With r2SCAN+rVV10, we obtain for Bi24RuAs7S48 (P1) a calculated band gap of 0.6 eV. With HSEsol, we obtain for Pb11HgSn4Te16 (Cm) a calculated band gap of 0.2 eV. With an optimally tuned hybrid with spin-orbit coupling, we obtain for SnSeS (P2_1/c) a calculated band gap of 2.8 eV. When SnSeS (alloy, P-3m1) is measured, the band gap is 1.59 eV (nanostructure, diffuse reflectance). Calculations on HgSn4S8 (R-3m) with r2SCANh yield a calculated band gap of 0.0 eV.